Simulation summary

MnBi (P63/mmc, No. 194) (+2.4% biaxial strain in the (0001) plane, other dimensions held) was studied in rVV10, where its density of states within about 0.2 eV of the Fermi energy equals 0.481 states/eV per atom, its avg. Fermi velocity v_F equals 5.271 10⁵ m/s, its spin polarization near the Fermi level equals 2.44 %, its largest local spin magnetic moment μ_spin equals 3.547 μ_B and its mean in-plane stress (negative in compression) equals 2.727 GPa. In experiments on unstrained MnBi (P63/mmc), the ordered moment is 4.18 μB (for Mn, 10 K, neutron powder diffraction).

Within DFT-r2SCAN, LaBi2O4Cl (P4/mmm, No. 123) is found to have a calculated bandgap energy of 1.68 eV. Measurements on LaBi2O4Cl (P21/c) find a band gap of 2.79 eV (powder, optical absorption edge).

Within GLLB-SC, BaSrHf2O6 (P4/mmm, No. 123) (+2% uniaxial strain along [001]) (remark: doubtful) is found to have a hole conductivity effective mass (directional harmonic mean) of 1.521 m_0.

Mg3CdZn2O6 (P3m1) (at 2.5 GPa) was studied in HSE06@PBE, where its calculated bandgap energy equals 3.33 eV.

Pb2GaNbO6 (P4/mmm, No. 123) (+0.5% biaxial strain in the (100) plane) was studied in DFT-PBE, where its conduction-band effective mass equals 0.41 m_0.

Within DFT-HSE06, Li3PbGaTe4 (P-43m) is found to have a calculated bandgap energy of 1.05 eV.

Within GW (G0W0@LDA), NaAu3Se2 (P-3m1, No. 164) is found to have a calculated bandgap energy of 1.17 eV.

GeSi2O6 (C2, No. 5) (+1% uniaxial strain along [001]) was studied in HSE06@PBE, where its calculated direct gap E_g,dir equals 6.840 eV.

A sheet of MoSe2 (on the lattice of MoS2) was studied in DFT-PBE, where its ionization potential (IP) equals 5.15 eV.

Within DFT-r2SCAN, chalcopyrite BeSnAs2 (I-42d) (+1% uniaxial strain along [110]) is found to have a frequency of the lowest Γ-point optical mode (negative values denote imaginary frequencies) of 84.10 cm⁻¹.

Within SCAN, RuGe (F-43m) (remark: doubtful: it includes the strain energy of another functional's geometry) is found to have a formation energy of 0.39 eV atom⁻¹.

Within DFT-PBEsol, Ba2BiNbO6 (Pmm2, No. 25) (remark: doubtful) is found to have a hole conductivity effective mass (directional harmonic mean) of 0.994 m_0.

Within SevenNet-l3i5 (machine-learned potential), Pd3Ir (Pm-3m, No. 221) (remark: without LO-TO splitting) is found to have a highest optical phonon frequency at Γ of 191 cm⁻¹.

SiSn2GeO8 (Cmm2, No. 35) was studied in TASK, where its conduction-band effective mass equals 0.30 m_0.

Within PBE+U, PbFeCr4O8 (I-4m2, No. 119) is found to have a magnetization M of 0.29 μB per atom.

Ti2TaPd3Ge3 (Amm2) (+1.5% biaxial strain in the (100) plane) was studied in DFT-PBEsol, where its density of states within about 0.2 eV of the Fermi energy equals 0.525 states/eV per atom.